DFT results

Crystal; Space group; System; Functional; Remark; Result; measured
hexagonal close-packed Pd; -; -; DFT (LDA); -; "mean density of states in a window of roughly ±0.2 eV centred on E_F 2.348 states/eV per atom; average v_F 2.513 10⁵ m/s"; -
GeSiCSn; P3m1; -; DFT (PBE); -; "lattice parameter a 3.750 Å; unit-cell edge length c 6.244 Å; crystallographic density D_x 5.055 g cm⁻³; average nearest-neighbor distance 2.120 Å"; -
ordered Hf0.25Ti0.75O2; C222; -2% (001) biaxial strain; DFT (PBEsol); -; "lattice parameter a 5.289 Å; b-axis lattice constant 9.643 Å; unit-cell edge length c 5.527 Å; crystallographic density D_x 5.303 g cm⁻³; average nearest-neighbor distance 1.934 Å; minimum distance from Ti to its nearest neighbors 1.907 Å"; -
MgGe2SnTe5; P3m1; -; DFT (LDA); -; ΔH_f -0.23 eV atom⁻¹; -
MoSeTe; P-3m1; -1.2% (0001) biaxial strain; PBE+D3(BJ); -; lowest q = 0 optical phonon frequency ν_opt (minus sign if imaginary) 31.67 cm-1; -
CdZn5SeTe5; P3m1; -; Stillinger-Weber (force field); -; bulk modulus B_0 53 GPa; -
ZrGeO4; P2/c; -; CHGNet 0.3.0 (machine-learned potential); -; bulk modulus B_0 159 GPa; ZrGeO4 (I41/a): bulk modulus = 238 GPa (high-pressure angle-dispersive powder X-ray diffraction)
Zr3Si3N8; Pm; -; PET-MAD-S 1.6 (machine-learned potential); -; "Hill-averaged shear modulus G_H 33.28 GPa; Young's modulus (Voigt–Reuss–Hill average) 93.95 GPa; Poisson's ratio (Voigt–Reuss–Hill average) 0.412; polycrystalline longitudinal sound velocity 7.363 km s⁻¹; polycrystalline shear wave velocity 2.853 km s⁻¹; Debye temperature from elastic constants 403.1 K"; -
HfZrCrN3; P3m1; -; DFT (LDA); -; "mean density of states in a window of roughly ±0.4 eV centred on E_F 0.350 states/eV per atom; largest on-site spin moment 2.079 μ_B"; -
Zr2Al; I4/mcm; -; DFT (PBEsol); -; mean density of states in a window of roughly ±0.2 eV centred on E_F 1.091 states/eV per atom; -
ZB GaAs; -; (001) in-plane biaxial strain of +3%, no out-of-plane cell relaxation; DFT (r2SCAN); without LO-TO splitting; ω_max(Γ) 247 cm-1; unstrained GaAs (F-43m): highest zone-centre phonon = 269 cm⁻¹ (far-infrared ellipsometry)
Pb5C3; Pmm2; -; PET-MAD-S 1.6 (machine-learned potential); without LO-TO splitting; ω_max(Γ) 488 cm-1; -
ordered W0.5Mo0.5S2; P-6m2; +2.25% (0001) biaxial strain; optB88-vdW; -; "strain energy E_s 15.11 meV per atom; average of the two in-plane principal stresses (tension taken as positive) 5.652 GPa"; -
WSnTe4; P3m1; -; LDA+SOC; doubtful: it includes the strain energy of another functional's geometry; ΔH_f 0.17 eV atom⁻¹; -
TaNb2VO10; Pm; at 4 GPa; PET-MAD-S 1.6 (machine-learned potential); -; average volume per atom 13.1 Å^3/atom; -
Sn2GeSiO8; C2; -0.5% biaxial strain in the (001) plane; DFT (PBEsol); -; average volume per atom 15.7 Å^3/atom; -
HfSi3O8; C2; -; r2SCAN+rVV10; -; average electron effective mass 0.61 m_e; -
ordered Mg0.5Cd0.5Al2O4; F-43m; -; DFT (PBEsol); without LO-TO splitting; ω_max(Γ) 809 cm-1; -
TiNbCo4; F-43m; -; DFT (LDA); -; net spin moment 0.00 μ_B/atom; -
RbCdF3; Pm-3m; -; DFT (PBE); -; average electron effective mass 0.43 m_e; -
Mn2PtPd; Pmmm; uniaxial strain ε = +3.6% along [100]; DFT (PBEsol); doubtful: the run may have ended in a false, metastable or unconverged electronic or spin state; mean density of states in a window of roughly ±0.4 eV centred on E_F 0.508 states/eV per atom; -
ScTlTe2; I4/mcm; -; DFT (r2SCAN); without LO-TO splitting; ω_max(Γ) 278 cm-1; -
Ga3B3N5As; P3m1; -2.4% (0001) biaxial strain; PBE+D3(BJ); -; "strain energy E_s 17.14 meV per atom; average of the two in-plane principal stresses (tension taken as positive) -11.78 GPa"; -
TaNbC2; Imm2; -; DFT (PBEsol); -; lowest q = 0 optical phonon frequency ν_opt (minus sign if imaginary) 124.3 cm-1; -
GaAlO3; Cm; -; DFT (PBE); -; ΔH_f -2.36 eV atom⁻¹; -
HfSiO4; P-6m2; -; DFT (PBEsol); doubtful; direction-averaged hole mass m_h (harmonic mean) 2.104 m_e; -
ordered SnCdSe1.5Te0.5; Pmmm; at the lattice parameters of Sn2Ge2Se3Te; DFT (LDA); -; mean density of states in a window of roughly ±0.2 eV centred on E_F 0.191 states/eV per atom; -
Y3CrB7; Cmcm; -; DFT (PBE); -; average volume per atom 11.6 Å^3/atom; -
Zr4Al2CN; P-31m; -; DFT (PBEsol); -; "mean density of states in a window of roughly ±0.4 eV centred on E_F 0.362 states/eV per atom; energy difference ΔE with respect to the P-3m1 ordered configuration -17.91 meV per atom"; -
Ta2N; P-3m1; -; r2SCAN+rVV10; -; "mean density of states in a window of roughly ±0.2 eV centred on E_F 0.365 states/eV per atom; average v_F 6.802 10⁵ m/s"; -
FePO3; R3m; -; LAK; -; net spin moment 0.00 μ_B/atom; -
InGaO3; R3c; -1.6% (11-20) biaxial strain; DFT (PBEsol); -; calculated E_gap 1.77 eV; unstrained InGaO3 (β-Ga2O3 type, C2/m): band gap = 3.3 eV (approximate)